First-principles data

When Ba4GeS4Se4Si [Pm, monoclinic] (uniaxially strained by -0.75% along [010]) is calculated with DD-RSH-CAM, the calculated energy band gap is 3.89 eV.
When AlAsGa2O7 [Cm, monoclinic] (same cell size and shape as AlGa2PO7) is calculated with M06-SX, the calculated direct band gap is 6.005 eV.
When Al2Au2SrZn [C2/m, monoclinic] is calculated with GGA-PBEsol, the cell volume per atom is 20.4 Å^3/atom.
We ran PBE0+SOC on AlB2GaSb4 [Pmm2, orthorhombic] ((001)-plane biaxial strain: +1%) and found that its calculated energy band gap is 0.97 eV.
When Al2CO [R-3m] (+3% biaxial strain in the (11-20) plane) is calculated with GGA-PBEsol, the strain energy is 21.86 meV atom⁻¹ and the mean in-plane normal stress in the tension-positive convention is 11.00 GPa.
When rocksaline MgMoN2 (pressurized to 3 GPa) is calculated with DFT-LDA, the cell volume per atom is 9.2 Å^3/atom. Experimentally, MgMoN2 (P63/mmc) at ambient pressure has a volume of 9.68 Å³/atom (298 K, diffraction).
We ran HSE on NaTe [C2/m, monoclinic] and found that its cell volume per atom is 30.7 Å^3/atom.
We ran GAM on ScVO4 [Cmcm] and found that its average electron effective mass is 1.16 m_e.
When HgNaTe [C2/m, monoclinic] is calculated with r²SCAN, the εs is 11.3.
When LiO6ScSn2 [R3, rhombohedral] is calculated with SevenNet-0+D3(BJ) (machine-learned potential), the elastic stiffness coefficient c44 is 69.77 GPa, the Hill-averaged Poisson ratio is 0.292, the polycrystalline longitudinal elastic wave velocity vl is 6.343 km/s, the vt (polycrystal) is 3.441 km/s and the Debye temperature from elastic constants is 505.2 K.
When SnTe4Zn3 [I-42m, tetragonal] is calculated with HSE, the lowest zone-center optical phonon frequency (negative if imaginary) is 32.07 1/cm.
We ran optB88-vdW on Hf2S2Se4Zr [P-3m1, trigonal] and found that its cell volume per atom is 24.7 Å^3/atom.
We ran CAM-B3LYP on S4TeZn5 [P3m1, trigonal] and found that its calculated direct band gap is 3.876 eV.
When Ga4N3Sb [Pm, monoclinic] is calculated with r²SCAN, the cell volume per atom is 16.0 Å^3/atom.
We ran r²SCAN on SrCaO2 [P4/nmm] (4 + 4 superlattice) and found that its cell volume per atom is 15.7 Å^3/atom.
When CdNi6Ta [P4/mmm, tetragonal] is calculated with r²SCAN, the lowest zone-center optical phonon frequency (negative if imaginary) is 111.3 1/cm.
When InSSeTi [R3m, rhombohedral] (same cell size and shape as ZrInSeS) is calculated with r²SCAN, the ρ0λ within the basal plane is 13.80 10⁻¹⁶ Ω m² and the ρ × λ parallel to the c axis is 89.47 10⁻¹⁶ Ω m².
We ran MS0 on V4Al3 [I4/mmm] and found that its electronic density of states near the Fermi level (within about 0.2 eV) is 0.549 states/eV per atom.
We ran GGA-PBEsol on IrRhZnSi [F-43m] and found that its formation energy per atom is -0.57 eV per atom.
When InNSc2Y [P4/mmm, tetragonal] is calculated with GGA-PBEsol, the cell volume per atom is 18.7 Å^3/atom.
We ran SevenNet-l3i5 (machine-learned potential) on KTe (dipotassium ditelluride) [Pbam, orthorhombic] and found that its cell volume per atom is 37.8 Å^3/atom. As measured, KTe (P63/mmc) has a volume of 42.70 Å³/atom (diffraction).
We ran PET-OMAD-S (machine-learned potential) on In2Al4P3Sb3 [P3m1] and found that its lowest zone-center optical phonon frequency (negative if imaginary) is 30.86 1/cm.
When Ca3PBr3 [Pm-3m] is calculated with DFT-LDA, the hole effective mass (harmonic mean over directions) is 0.333 m_e, the polycrystalline shear modulus in the Voigt-Reuss-Hill approximation is 27.76 GPa, the Hill Young's modulus EH is 69.72 GPa, the elastic stiffness coefficient c11 is 116.1 GPa and the elastic stiffness coefficient c12 is 13.32 GPa.
We ran GGA-PBEsol on Al4AsB2Sb5 [P3m1, trigonal] and found that its cell volume per atom is 24.3 Å^3/atom.